With r2SCAN, we obtain for Ga₃SeP₂ (space group Immm) a volume of 17.8 Å3/atom.
Calculations on Zr₃Se₄Te₂ (space group P-3m1) with rVV10 yield a volume of 27.9 Å3/atom.
With r2SCAN, we obtain for ordered Mg₀.₅Zn₀.₅ (space group Cmmm) a volume of 17.4 Å3/atom.
Measurements on GaNbO4 (C2) find a volume of 12.59 Å³/atom (diffraction). With HSE06, we obtain for GaNbO₄ (space group F-43m) a volume of 24.8 Å3/atom.
Experimentally, Bi2O2Se (I4/mmm) has a volume of 18.49 Å³/atom (diffraction). With PBE0, we obtain for Bi₂O₂Se (space group I4/mmm) a volume of 18.4 Å3/atom.
With r2SCAN, we obtain for Al₆P₅As (space group C222) (under uniaxial strain of +1.6% in the [010] direction) a volume of 21.0 Å3/atom.
Calculations on YMnF6 (space group Fm-3m) with PBEsol yield a volume of 17.0 Å3/atom.
Experimentally, TaPd2 (Immm) has a volume of 15.36 Å³/atom (diffraction). Calculations on TaPd₂ (space group Cmcm) with SOGGA yield a volume of 15.4 Å3/atom.
With PET-OMat-S+D3(BJ) (machine-learned potential), we obtain for RbMg₄P₂As (space group P4/mmm) (under uniaxial strain of +1.2% in the [100] direction) a volume of 24.1 Å3/atom.
With r2SCAN, we obtain for KLi₂As (space group Pmmn) a volume of 23.3 Å3/atom.
Calculations on Ba₂GeO₄ (space group I4/mmm) with r2SCAN+D3(BJ) yield a volume of 14.7 Å3/atom.
Experiment gives InBi (P4/nmm) a volume of 29.88 Å³/atom (diffraction). Calculations on InBi (space group P4/nmm) with PBEsol yield a volume of 29.2 Å3/atom.
Calculations on MgHfCuIn (space group Imm2) with r2SCAN yield a volume of 18.7 Å3/atom.
In the lab, CuInS2 (I-42d) shows a volume of 21.22 Å³/atom (diffraction). Calculations on CuAu-type CuInS₂ with HISS yield a volume of 21.2 Å3/atom.
Calculations on AgCuAl₂Se₄ (space group I-4) with LC-ωPBE yield a volume of 22.5 Å3/atom.
Calculations on Na₃VS₂Se₂ (space group Fmm2) with PET-OMAD-S (machine-learned potential) yield a volume of 22.7 Å3/atom.
Calculations on ordered HgSn₀.₅Ge₀.₅As₂ (space group I-42m) with r2SCAN+SOC yield a volume of 26.8 Å3/atom.
With PBEsol, we obtain for Ge2SiN4 (space group Fd-3m) (+1% biaxial strain in the (111) plane) a volume of 9.6 Å3/atom.
With HSE06, we obtain for EuLaZn3In (space group P3m1) a volume of 25.8 Å3/atom.
With PBEsol, we obtain for Mn₉Co₂Pt (space group P-3m1) a volume of 10.7 Å3/atom.
Calculations on CuGeNS (space group P6₃mc) with r2SCAN yield a volume of 20.2 Å3/atom.
Calculations on ordered BeZnTe₀.₅Se₁.₅ (space group Pm) (biaxially strained by -2% in the (100) plane) with PBEsol yield a volume of 20.1 Å3/atom.
Calculations on LaYBiTe (space group Cm) with HSE06 yield a volume of 32.5 Å3/atom.
Calculations on LaScAl₂ (space group Fm-3m) with PBEsol yield a volume of 22.5 Å3/atom.
With HSE06, we obtain for TaRhCo (space group P6₃/mmc) a volume of 13.5 Å3/atom.
Calculations on ordered CuGa₀.₅Al₀.₅Se₀.₅S₁.₅ (space group P1) with HSE06 yield a volume of 19.6 Å3/atom.
Calculations on KLi₂F₃ (space group Immm) with MS1 yield a volume of 11.6 Å3/atom.
Experiment gives LaAg3Al2 (P6/mmm) a volume of 20.21 Å³/atom (diffraction). With PBEsol, we obtain for LaAg₃Al₂ (space group P6/mmm) a volume of 19.7 Å3/atom.
With PET-OMAD-S+D3(BJ) (machine-learned potential), we obtain for HfSSe (space group P3m1) (-2% biaxial strain in the (0001) plane) a volume of 20.7 Å3/atom.
With r2SCAN, we obtain for BaTiAs2 (space group P63/mmc) (+1.2% biaxial strain in the (0001) plane) a volume of 25.0 Å3/atom.
With PBEsol, we obtain for MgCd4Se2Te3 (space group R3m) (at 4 GPa) a volume of 29.2 Å3/atom.
With HSE06, we obtain for ordered PbS₀.₅Te₀.₅ (space group I-42d) a volume of 41.6 Å3/atom.